DFT results

Formula; Symmetry; Case; Functional; Remark; Result; experiment
(10-11) Au4Cu surface; R-3m, no. 166; slab thickness = 10.1 Å; DFT (PBE); -; electronic DOS in a window of about ±0.2 eV centered on the Fermi energy 0.327 states/eV per atom; -
S4SnTi; C2/m, no. 12; -; r2SCAN+rVV10; -; electronic DOS in a window of about ±0.2 eV centered on the Fermi energy 0.113 states/eV per atom; -
GeRuTi; -; thin film exposing the (001) face, thickness ≈ 12 Å, indices referred to the ordered cell, W substituted for the outermost Ti; DFT (PBE); -; electronic DOS in a window of about ±0.2 eV centered on the Fermi energy 0.808 states/eV per atom; -
(101) Ni2Pd surface; I4/mmm, no. 139; slab thickness = 10.3 Å; DFT (PBE); -; "electronic DOS in a window of about ±0.2 eV centered on the Fermi energy 1.699 states/eV per atom; degree of spin polarisation around EF -77.47 %; largest single-site spin moment (m_max) 0.827 μ_B"; -
(11-20) WC-type NNb surface; P-6m2, no. 187; slab thickness = 5.9 Å; DFT-LDA; -; electronic DOS in a window of about ±0.2 eV centered on the Fermi energy 0.628 states/eV per atom; -
(100) IrTe2 surface; C2/m, no. 12; slab thickness = 10.0 Å; DFT (PBEsol); -; electronic DOS in a window of about ±0.2 eV centered on the Fermi energy 0.467 states/eV per atom; -
AuIn2; -; (111) film, about 11 Å thick, with Al for the outermost In; r2SCAN meta-GGA; -; electronic DOS in a window of about ±0.2 eV centered on the Fermi energy 0.389 states/eV per atom; -
CNVW; R3m, no. 160; -; DFT (PBEsol); -; "electronic DOS in a window of about ±0.2 eV centered on the Fermi energy 0.447 states/eV per atom; average band velocity magnitude at EF 4.572 10⁵ m/s"; -
Al3CuLa; -; thin film exposing the (100) face, around 8 Å in thickness; DFT-LDA; -; electronic DOS in a window of about ±0.2 eV centered on the Fermi energy 0.632 states/eV per atom; -
(100) Al5Co2Rh3 surface; C2/m, no. 12; slab thickness = 12.0 Å; r2SCAN meta-GGA; -; electronic DOS in a window of about ±0.2 eV centered on the Fermi energy 0.434 states/eV per atom; -
hexagonal diamond Sn; -; -; PBE+D3; doubtful; electronic DOS in a window of about ±0.2 eV centered on the Fermi energy 0.044 states/eV per atom; -
(110) CHf2N surface; P4/mmm, no. 123; slab thickness = 9.1 Å; LDA (VWN); -; electronic DOS in a window of about ±0.2 eV centered on the Fermi energy 0.188 states/eV per atom; -
hcp Pt; -; -; DFT (PBEsol); -; "electronic DOS in a window of about ±0.2 eV centered on the Fermi energy 1.971 states/eV per atom; average band velocity magnitude at EF 3.613 10⁵ m/s"; -
CoIrSi4; R-3m, no. 166; -; DFT (PBE); -; electronic DOS in a window of about ±0.2 eV centered on the Fermi energy 0.359 states/eV per atom; -
(010) MoTaW surface; Cmmm, no. 65; slab thickness = 20.3 Å; DFT (PBE); -; electronic DOS in a window of about ±0.2 eV centered on the Fermi energy 0.585 states/eV per atom; -
(10-10) hexagonal close-packed Ni surface; -; slab thickness = 12.9 Å; WC; -; "electronic DOS in a window of about ±0.2 eV centered on the Fermi energy 2.002 states/eV per atom; degree of spin polarisation around EF -82.32 %; largest single-site spin moment (m_max) 0.728 μ_B"; -
(110) BeNi surface; Pm-3m, no. 221; slab thickness = 5.5 Å; vdW-DF-cx; -; electronic DOS in a window of about ±0.2 eV centered on the Fermi energy 0.420 states/eV per atom; -
(010) GeSiTi surface; Fdd2, no. 43; slab thickness = 4.3 Å; DFT-LDA; -; electronic DOS in a window of about ±0.2 eV centered on the Fermi energy 0.753 states/eV per atom; -
D022 VPt3; I4/mmm; (100) surface, 7.7 Å film; DFT (PBE); -; "electronic DOS in a window of about ±0.2 eV centered on the Fermi energy 1.119 states/eV per atom; degree of spin polarisation around EF 19.04 %; largest single-site spin moment (m_max) 1.116 μ_B"; -
(100) CNTi2 surface; Pmmn, no. 59; slab thickness = 7.5 Å; optB88-vdW; -; electronic DOS in a window of about ±0.2 eV centered on the Fermi energy 0.349 states/eV per atom; -
(10-10) CrSe2Ti surface; P-3m1, no. 164; slab thickness = 12.7 Å; DFT (PBE); -; "electronic DOS in a window of about ±0.2 eV centered on the Fermi energy 0.499 states/eV per atom; degree of spin polarisation around EF 22.94 %; largest single-site spin moment (m_max) 3.401 μ_B"; -
AgSe; -; (110) film, about 10 Å thick, with Br for the outermost Se; r2SCAN+SOC; -; electronic DOS in a window of about ±0.2 eV centered on the Fermi energy 0.739 states/eV per atom; -
(010) FeB-type SiTi surface; -; slab thickness = 5.4 Å; r2SCAN meta-GGA; -; electronic DOS in a window of about ±0.2 eV centered on the Fermi energy 0.481 states/eV per atom; -
Al2RhRu; P4/mmm, no. 123; -; DFT-LDA; -; "electronic DOS in a window of about ±0.2 eV centered on the Fermi energy 0.408 states/eV per atom; average band velocity magnitude at EF 5.489 10⁵ m/s"; -
(11-20) AlCNbTi surface; P-6m2, no. 187; slab thickness = 7.6 Å; r2SCAN meta-GGA; -; electronic DOS in a window of about ±0.2 eV centered on the Fermi energy 0.540 states/eV per atom; -
CuO; P42/mmc, no. 131; -; DFT-LDA; -; "electronic DOS in a window of about ±0.2 eV centered on the Fermi energy 0.566 states/eV per atom; average band velocity magnitude at EF 2.925 10⁵ m/s"; -
(100) Cu3Sn surface; Pmmn, no. 59; slab thickness = 8.7 Å; DFT (PBE); -; electronic DOS in a window of about ±0.2 eV centered on the Fermi energy 0.353 states/eV per atom; -
C49-Si2Ti; -; -; DFT (PBEsol); -; electronic DOS in a window of about ±0.2 eV centered on the Fermi energy 0.262 states/eV per atom; -
AlCo; -; thin film exposing the (110) face, approx. thickness 8 Å, Ge instead of the outermost Al; r2SCAN meta-GGA; -; electronic DOS in a window of about ±0.2 eV centered on the Fermi energy 0.610 states/eV per atom; -
Ta2Si; I4/mcm; (101) surface, 9.7 Å film; DFT (PBEsol); -; electronic DOS in a window of about ±0.2 eV centered on the Fermi energy 0.833 states/eV per atom; -
Al2Cu; -; thin film exposing the (100) face, approx. thickness 13 Å, Ru instead of the outermost Cu; DFT (PBE); doubtful; electronic DOS in a window of about ±0.2 eV centered on the Fermi energy 0.541 states/eV per atom; -
MnPSe3; C2/m, no. 12; -; DFT-LDA; not the ground state; "electronic DOS in a window of about ±0.2 eV centered on the Fermi energy 0.293 states/eV per atom; degree of spin polarisation around EF 27.17 %; largest single-site spin moment (m_max) 4.415 μ_B"; MnPSe3 (R-3): ordered moment = 4.67 μB (for Mn, give or take 0.15, at 15 K, by neutron total scattering, on a powder)